Simulation summary

CaPdCuGa2 [I-4m2], (100) facet, 4.2 Å thick layer / HSE / E_vac − EF 3.74 eV
Sc4HfTiO10 [Cm], neutral titanium-on-scandium antisite (site 2 of 4), cell size N_atoms = 48 / DD-RSH-CAM / computed HOMO-LUMO energy gap ΔEHL 3.528 eV / total spin moment ms of the cell 1 Bohr magnetons / max. atomic spin moment ms 0.736 Bohr magnetons
V2WSi6 [C222] / MACE-MPA-0 (machine-learned potential) / volume 12.9 A^3/atom
In3Ga3S8 [Imm2] / r2SCAN+rVV10 / density of states N(E) averaged over approximately EF ± 0.4 eV 0.270 states/eV per atom
rhombohedral perovskite BiAlO3, iridium at the bismuth position, 1 of 8 replaced / DD-r2SCANH / computed largest energy gap near the Fermi level 4.147 eV / computed HOMO-LUMO energy gap ΔEHL 4.147 eV
NbRh [Pmma], (110) facet, 5.1 Å thick layer / HSEsol / density of states N(E) averaged over approximately EF ± 0.2 eV 0.479 states/eV per atom
Nb4Co3RuAl2 [C2] / HSE (remark: doubtful: the cell and its end members may not have kept one structure) / enthalpy of mixing ΔH_mix from the Immm end members Nb2Co2Al and Nb2Ru2Al -7.218 meV per atom
wurtzite CdSe [P63mc], palladium at the cadmium position, 1 of 18 replaced / PBEsol+DMFT / highest long-lived on-site d-electron moment in the paramagnetic (PM) phase 0.760 Bohr magnetons / largest instantaneous d-shell magnetic moment 1.055 Bohr magnetons
InAl2GaAs2Sb2 [Cm] / PBEsol+D3(BJ) (remark: doubtful: it includes the strain energy of another functional's geometry) / formation energy from the elements -0.11 eV/atom
TiNb10 [C2/m], (001) facet, 12.3 Å thick layer / r²SCAN / E_vac − EF 3.67 eV
Li2InGaSe4 [I-4] / AM05 / computed largest energy gap near the Fermi level 1.875 eV / computed HOMO-LUMO energy gap ΔEHL 1.875 eV
ScBi2S4Cl [C2/m], (010) facet, 7.8 Å thick layer / HISS / computed VBM–CBM gap 2.94 eV
Ga5AlPSb5 [P1] / optPBE-vdW / computed HOMO-LUMO energy gap ΔEHL 0.040 eV
MnCN2 [R-3m], arsenic at the nitrogen position, 1 of 16 replaced / DD-PBE0 / computed largest energy gap near the Fermi level 2.110 eV / computed HOMO-LUMO energy gap ΔEHL 2.110 eV / total spin moment ms of the cell 0.000 Bohr magnetons / max. atomic spin moment ms 4.396 Bohr magnetons [experimental value: undoped MnCN2 (R-3m): band gap 3.4 eV (powder, 295 K, N K-edge X-ray emission and absorption)]
RbGd2CuS4 [Cmcm], bromine at the sulfur position (next to 2 Cu), 1 of 16 replaced / GGA-PBEsol / lattice constant a 3.967 angstrom / b lattice parameter 13.74 angstrom / lattice parameter c 13.68 angstrom / mean dopant–neighbour distance over the 2 closest atoms 2.791 angstrom / ΔV_atom/V_atom 1.205 %
Sr2Bi2NiTe2O12 [R-3] / SevenNet-l3i5 (machine-learned potential) / elastic constant C44 39.76 GPa / highest Gamma-point phonon wavenumber of the calculated cell 667.1 1/cm / ν_VRH 0.287 / isotropic aggregate VP 4.657 km s⁻¹ / transverse sound velocity vt of the polycrystalline aggregate 2.547 km s⁻¹ / elastic Debye temperature θD 357.1 K
In4SnO8 [C2/m] / r²SCAN / lattice constant a 13.20 angstrom / b lattice parameter 3.344 angstrom / lattice parameter c 10.37 angstrom
VMoPt4Si6 [Pm], neutral Pt vacancy (site 1 of 4), 24-atom cell / MS-PBEl / density of states N(E) averaged over approximately EF ± 0.4 eV 0.265 states/eV per atom
As2OS2 [P1] / OFR2 / hole conductivity effective mass (directional harmonic mean) 0.718 m_0
Sc6Au5Ga [Cmmm], (010) surface, 14.3 Å film / GGA-PBEsol (remark: doubtful) / density of states N(E) averaged over approximately EF ± 0.2 eV 0.683 states/eV per atom
Mn5Si3-type Y5Si3, calcium at the yttrium position (15-fold site), with 10% calcium / GGA-PBEsol / density of states N(E) averaged over approximately EF ± 0.4 eV 0.667 states/eV per atom
ZrPd3 [I4/mmm] / EAM (force field) / volume 17.1 A^3/atom [experimental value: ZrPd3 (P63/mmc): volume 15.74 Å³/atom (diffraction)]
Mn2TiS4 [Cm], (010) facet, 8.0 Å thick layer / GGA-PBEsol (remark: doubtful) / E_vac − EF 5.00 eV
Mg3CdZn2S6 [R3m], neutral zinc monovacancy (site 1 of 2), cell size N_atoms = 48 / r2SCAN+rVV10 / total spin moment ms of the cell 1.97 Bohr magnetons / max. atomic spin moment ms 0.421 Bohr magnetons